compound; space group; system; measured; functional; result
Pd1 Sc1 Si1; P6_3/mmc, no. 194; -; Pd1 Sc1 Si1 (orthorhombic TiNiSi type, Pnma): Debye temperature = 354 K (calorimetric, heat capacity); GGA-PBEsol; "out-of-plane (c-axis) ρλ product 6.315 10⁻¹⁶ Ω m²; ν_H 0.296; longitudinal sound speed in the polycrystalline material 5.923 km/s; v_t (polycrystal) 3.186 km/s; Debye temperature (elastic) 419.9 K"
In; R-3m, no. 166; -; -; r²SCAN; out-of-plane (c-axis) ρλ product 7.154 10⁻¹⁶ Ω m²
LaCuAlSi2; I4mm; -; -; r²SCAN; out-of-plane (c-axis) ρλ product 48.50 10⁻¹⁶ Ω m²
Ca1 Ge2 Ni1 Si1; I4mm, no. 107; on the lattice of CaPtSiGe2; -; r²SCAN; out-of-plane (c-axis) ρλ product 17.87 10⁻¹⁶ Ω m²
Ag3 Ba1 Lu2; P4/mmm, no. 123; -; -; r²SCAN; out-of-plane (c-axis) ρλ product 30.50 10⁻¹⁶ Ω m²
Ag3 Sc2 Zr1; P4/mmm, no. 123; on the lattice of Sc2ZrPd3; -; GGA-PBEsol; out-of-plane (c-axis) ρλ product 12.03 10⁻¹⁶ Ω m²
PtCuAl4; R-3m; -; -; r²SCAN; out-of-plane (c-axis) ρλ product 10.38 10⁻¹⁶ Ω m²
Al1 B4 Hf1; P6/mmm, no. 191; 1 + 1 superlattice; -; r²SCAN; out-of-plane (c-axis) ρλ product 12.91 10⁻¹⁶ Ω m²